Simulation summary

| crystal | symmetry | case | method | remark | result | expt. |
|---|---|---|---|---|---|---|
| FeNiPd7 | Fmm2 | - | HSE06 | - | density of electronic states g(E) within roughly 0.4 eV on either side of the Fermi level 0.379 states/eV per atom; DOS spin polarization near E<sub>F</sub> -43.37 %; maximum local spin moment 3.829 μ_B; mixing energy relative to Fe<sub>2</sub>Pd<sub>7</sub> and Ni<sub>2</sub>Pd<sub>7</sub> in the Fmmm structure -6.973 meV/atom | - |
| K3InP2 | Ibam | - | GGA-PBEsol | - | computed minimum direct band gap 0.842 eV | - |
| Hg3ZnSTe3 | R3m | +2.4% biaxial strain in the (11-20) plane | SevenNet-0 (machine-learned potential) | - | volume 33.3 Å^3/atom | - |
| rhombohedral InAlO<sub>3</sub> | R3m | +0.5% uniaxial strain along [11-20] | PBEsol+D3(BJ) | - | computed band gap 2.10 eV | - |
| rhombohedral NbIr<sub>3</sub> | R-3m | - | PET-OMAD-S (machine-learned potential) | - | volume 14.6 Å^3/atom | NbIr3 (Pm-3m): volume 14.75 Å³/atom (diffraction) |
| Fe6Ga3AlV2 | Immm | - | GGA-PBEsol | - | E<sub>f</sub> -0.32 eV atom⁻¹ | - |
| tetragonal RbMgBi | P4/nmm | -1.5% biaxial strain in the (110) plane | HSE06 | - | volume 35.2 Å^3/atom | - |
| rhombohedral HgZn<sub>3</sub>S<sub>3</sub>Se | R3m | - | r²SCAN | - | volumetric mass density 5.442 g/cc; mean nearest-neighbor separation 2.388 Å; cell parameter a 7.915 Å; cell parameter along the c axis 9.649 Å; mean distance between the mercury site and the 4 closest atoms 2.557 Å | - |
| orthorhombic Na<sub>2</sub>Pd<sub>3</sub>Se<sub>4</sub> | Fmmm | - | HSE06 | - | computed minimum direct band gap 1.282 eV | - |
| monoclinic NaLiZnSnSe<sub>4</sub> | Pc | on the lattice of NaLiZnGeSe4 | HSE06 | - | computed band gap 2.57 eV | - |
| tetragonal Pd<sub>2</sub>Ni<sub>4</sub>ZnCd<sub>5</sub> | I4/mmm | at 1.5 GPa | r²SCAN | - | volume 14.7 Å^3/atom | - |
| monoclinic CdZn<sub>3</sub>W<sub>4</sub>O<sub>16</sub> | P2 | - | r²SCAN | doubtful: two programs disagree under PBEsol | electron effective mass 1.58 m_e | - |
| monoclinic In<sub>4</sub>Al<sub>2</sub>AsPSb<sub>4</sub> | C2 | at 1 GPa | HSE06 | - | frequency of the lowest Γ-point optical mode (negative values denote imaginary frequencies) 42.03 cm⁻¹ | - |
| rhombohedral CsRb<sub>2</sub>BiF<sub>6</sub> | R3 | - | HSE06 | - | volume 24.2 Å^3/atom | - |
| In2Al3AsBi4 | R3m | - | vdW-DF2 | - | density of electronic states g(E) within roughly 0.2 eV on either side of the Fermi level 0.163 states/eV per atom | - |
| rhombohedral ZnMg<sub>3</sub>S<sub>3</sub>Se | R3m | +0.5% biaxial strain in the (11-20) plane | AM05 | - | computed minimum direct band gap 2.162 eV | - |